Calculated properties

DFT (PBEsol) gives C14 Co2Nb in P6_3/mmc (remark: doubtful) a volume per atom of 12 Å^3/atom. Experiment gives Co2Nb (Fd-3m) a volume of 12.95 Å³/atom (diffraction).
DFT (r2SCAN) predicts that Ta2LuYO8 in P2 has a theoretical bandgap of 4.5 eV.
SevenNet-0 (machine-learned potential) gives Ni6PtCo3Fe2 in Pm (-1% biaxial strain parallel to (010)) an energy difference ΔE with respect to the unstrained lattice of 1.211 meV/atom and an average in-plane stress (tensile positive) of -1.732 GPa.
DFT (r2SCAN) predicts that Zn2Cd2Se3Te in Cm (-4.5% (001) biaxial strain, out-of-plane dimension fixed) has a mean NN distance of 2.474 angstrom, a shortest Zn–neighbor distance in the first coordination shell of 2.412 angstrom and a distance from Zn to its farthest first-shell neighbor of 2.542 angstrom.
hybrid DFT (HSE06) gives CuLaOSe in P4/nmm ([100] axis strained by +2%, remaining dimensions unchanged) a theoretical direct band gap of 2.640 eV. As measured, unstrained CuLaOSe (P4/nmm) has a band gap of 2.8 eV (powder, diffuse reflectance absorption edge).
PBE0@PBE gives Bi3SbSeTe5 in Pm a theoretical direct band gap of 1.047 eV.
GW (G0W0@PBE) predicts that RbBr in F-43m has a theoretical direct band gap of 6.977 eV. Measurements on RbBr (Fm-3m) find a band gap of 7.7 eV (single crystal).
DFT (r2SCAN) predicts that CuPd3 in I4/mmm has a density of states within about 0.2 eV of the Fermi energy of 1.183 states/eV per atom and a ⟨v_F⟩ of 2.601 10⁵ m/s.
GLLB-SC gives TiBaS2H2 in Pmm2 (at the lattice parameters of BaTiSe2H2) a harmonic mean of the directional hole effective masses of 0.532 m_0.
DFT (PBEsol) predicts that moissanite-6H (SiC) (initial symmetry P63mc, configuration 2) has a ΔE relative to P63mc (form 1) of -0.26 meV/atom.
SCAN predicts that thortveitite-type Y2Si2O7 has a theoretical direct band gap of 5.362 eV.
RPBE predicts that wurtzite CuCl in P63mc has a volume per atom of 21 Å^3/atom. Measurements on it find a volume of 21.25 Å³/atom (diffraction).
PBE+D3(BJ) gives Zn3S2Se in P3m1 a volume per atom of 21 Å^3/atom.
DFT (PBE) predicts that Hf2SrBaS6 in P-6m2 (remark: doubtful: the gap is so narrow that the bands may be crossed or inverted) has a theoretical direct band gap of 0.105 eV.
RPBE gives Nb2MoN3 in P-6m2 a density of states within about 0.4 eV of the Fermi energy of 0.357 states/eV per atom.
DFT (r2SCAN) predicts that hexagonal close-packed Zn has a volume per atom of 14 Å^3/atom. In the lab, it shows a volume of 15.21 Å³/atom (diffraction).
PBE+D3(BJ) predicts that Ag2ZnIn2S5 in P3m1 (+4.5% biaxial strain in the (0001) plane) has a mass density of 4.468 g/cm3, a mean NN distance of 2.457 angstrom, a shortest Ag–neighbor distance in the first coordination shell of 2.435 angstrom, a distance from Ag to its farthest first-shell neighbor of 2.708 angstrom and an ε_zz (z normal to the (0001) plane) of -6.110 %.
hybrid DFT (HSE06) predicts that SnMn2S4 in Cmmm has a magnetic moment of 0.0 Bohr magnetons per atom.
GW (G0W0@PBE) predicts that 1T-SnSe2 in P-3m1 (-2% biaxial strain in the (0001) plane) has a theoretical bandgap of 0.9 eV. As measured, SnSe2 (P-3m1) has a band gap of 1.0 eV (n-type).
AM05 predicts that FePdAgIn in F-43m has a magnetic moment of 0.8 Bohr magnetons per atom.
DFT (LDA) gives CoAgO2 in P4/mmm (remark: not the ground state) a density of states within about 0.2 eV of the Fermi energy of 1.082 states/eV per atom, a ⟨v_F⟩ of 2.063 10⁵ m/s, a spin polarization near the Fermi level of -71.56 % and a maximum site-projected spin moment of 2.648 Bohr magnetons.
DFT (PBE) predicts that D023 MnPd3 in I4/mmm (spins ferromagnetic) has a maximum site-projected spin moment of 3.964 Bohr magnetons. When MnPd3 (I4/mmm) is measured, the ordered moment is 4 μB (powder, for Mn, neutron diffraction).
PET-OMat-S (machine-learned potential) gives Sc3In2Al3N8 in C2/m a modulus of rigidity (Hill average) of 122.9 GPa and an aggregate Young's modulus Y (VRH) of 303.8 GPa.
vdW-DF-cx gives orthorhombic CaBr2 (+2.4% biaxial strain parallel to (100)) a harmonic mean of the directional hole effective masses of 0.840 m_0, an energy difference ΔE with respect to the unstrained lattice of 3.427 meV/atom and an average in-plane stress (tensile positive) of 0.693 GPa.